Calculated properties

[GGA-PBEsol] HfZr2 in P-6m2: mean atomic volume = 22 Å3/atom
[AM05] A15 V3Ga in Pm-3n: mean atomic volume = 13 Å3/atom
[r²SCAN] In4AlP4As in Imm2: me* = 0.10 m_e
[RS-DDH] wurtzite magnesium selenide in P63mc, biaxial ε∥ = -1%, (0001) plane: calculated band gap = 4.3 eV; vs measured: unstrained MgSe (zincblende, F-43m): band gap = 4.0 eV
[PET-MAD-S 1.6 (machine-learned potential)] Ga12Ru3Fe in Amm2: lowest Γ-point phonon frequency excluding acoustic modes (imaginary reported as negative) = 59.14 cm⁻¹
[r²SCAN] MoRe2Ti in Fm-3m: bulk resistivity at room temperature = 13 μΩ·cm
[MACE-MPA-0+D3(BJ) (machine-learned potential)] Ca3BAsO3 in P63/mmc: elastic stiffness constant C44 = 33.30 GPa, Hill-averaged Poisson ratio = 0.228, aggregate compressional wave velocity VP = 6.398 km/s, transverse sound velocity vt of the polycrystalline aggregate = 3.799 km/s, Debye temperature (elastic) = 494.7 K
[GGA-PBEsol] ZnLiCsF6 in P312 (remark: without LO-TO splitting): highest Γ-point phonon frequency = 458 cm⁻¹
[HSE] A15 AuV3 in Pm-3n: mean atomic volume = 14 Å3/atom; vs measured: AuV3 (Pm-3m): volume = 15.57 Å³/atom (diffraction)
[GGA-PBEsol] Ga2VTa in Amm2, biaxial ε∥ = -0.8%, (001) plane (remark: without LO-TO splitting): highest Γ-point phonon frequency = 318 cm⁻¹
[r²SCAN] LiIrS2 in P63/mmc: mass density = 6.483 g/cm3, nearest-neighbor distance averaged over all atoms = 2.487 Å, unit-cell edge length a = 3.594 Å, c-axis length = 12.06 Å, average distance from the Li site to its 6 nearest neighbors = 2.756 Å
[GGA-PBEsol] AlCu in P6/mmm: mean atomic volume = 15 Å3/atom; vs measured: AlCu (C2/m): volume = 14.03 Å³/atom (diffraction)
[r²SCAN+rVV10] NiSrF6 in R-3m, biaxial ε∥ = -1.5%, (11-20) plane: mean atomic volume = 12 Å3/atom; vs measured: unstrained NiSrF6 (R-3m): volume = 12.02 Å³/atom (diffraction)
[GFN1-xTB (tight binding)] rock-salt InP in Fm-3m, +1% biaxial strain in the (110) plane (remark: without LO-TO splitting): highest Γ-point phonon frequency = 239 cm⁻¹; vs measured: unstrained InP (zincblende, F-43m): highest zone-centre phonon = 308.2 cm⁻¹ (4.2 K, quoted from earlier work)
[MACE-MPA-0 (machine-learned potential)] CuSr2O4 in I4/mmm (remark: without LO-TO splitting): highest Γ-point phonon frequency = 448 cm⁻¹
[HSE] infinite-layer SrCuO2 in P4/mmm, +0.8% biaxial strain in the (001) plane: near-Fermi-level density of states (DOS, window half-width ≈ 0.2 eV) = 0.143 states/eV per atom, E_strain = 1.872 meV per atom, mean in-plane normal stress in the tension-positive convention = 2.801 GPa
[r²SCANh] MgCdZn2Se4 in Amm2: calculated direct gap Eg,dir = 2.338 eV
[PET-OMat-S+D3(BJ) (machine-learned potential)] Al2InTe3 in C2/m: mean atomic volume = 32 Å3/atom
[GGA-PBEsol] CuAu3 in I4/mmm, biaxially strained by +2.4% in the (100) plane, cell otherwise fixed (remark: without LO-TO splitting): highest Γ-point phonon frequency = 142 cm⁻¹
[HSE] BeCdSSe in P-4m2: calculated direct gap Eg,dir = 2.691 eV
[r²SCAN] Al4N3Sb in Pmm2, cell parameters taken from Al4N3As: nearest-neighbor distance averaged over all atoms = 1.972 Å, average distance from the Sb site to its 4 nearest neighbors = 2.569 Å
[HSE] Zn3CdO4 in P3m1: calculated band gap = 1.7 eV; vs measured: Zn3CdO4 (alloy, P63mc): band gap = 2.46 eV (film, near-band-edge luminescence)
[GGA-PBEsol] IrV4 in C2/m: near-Fermi-level density of states (DOS, window half-width ≈ 0.2 eV) = 0.716 states/eV per atom, shear modulus (VRH average) = 102.9 GPa, E_Hill = 270.7 GPa, Hill-averaged Poisson ratio = 0.315, aggregate compressional wave velocity VP = 6.154 km/s, transverse sound velocity vt of the polycrystalline aggregate = 3.196 km/s
[GGA-PBEsol] Sc2Te3 (scandium(III) telluride) in C2/c, P = 6 GPa: lowest Γ-point phonon frequency excluding acoustic modes (imaginary reported as negative) = 43.07 cm⁻¹
[BLYP] Rb2SeBr4 in I4/mmm: lowest Γ-point phonon frequency excluding acoustic modes (imaginary reported as negative) = 30.60 cm⁻¹, direction-averaged optical dielectric constant = 3.013, static refractive index n(0) averaged over directions = 1.736, ne − no = -0.354
[GGA-PBEsol] CsCdCuSe2 in Cmme, on the lattice of CsMgCuSe2: calculated band gap = 1.7 eV
[HSE] wurtzite-stannite CdCu2SiSe4, under uniaxial strain of +2% in the [100] direction, other dimensions fixed: nearest-neighbor distance averaged over all atoms = 2.382 Å, minimum first-shell distance around Si = 2.298 Å, longest center-to-vertex distance in the Si coordination polyhedron = 2.304 Å
[HSE] Na4BaP2 in R-3m, on the lattice of Na4RaP2: calculated direct gap Eg,dir = 1.436 eV
[HSE] GaCoSc2 in P4/mmm (remark: doubtful): mean atomic volume = 18 Å3/atom
[r²SCAN] In3Na3SeS5 in P31m: lowest Γ-point phonon frequency excluding acoustic modes (imaginary reported as negative) = 82.80 cm⁻¹
[PET-OMat-S+D3(BJ) (machine-learned potential)] NaInBr4 in I-4 (remark: without LO-TO splitting): highest Γ-point phonon frequency = 225 cm⁻¹
[GGA-PBEsol] NbRu3N4 in Pm-3m: mass density = 9.515 g/cm3, nearest-neighbor distance averaged over all atoms = 2.145 Å, unit-cell edge length a = 4.289 Å, average distance from the Ru site to its 6 nearest neighbors = 2.145 Å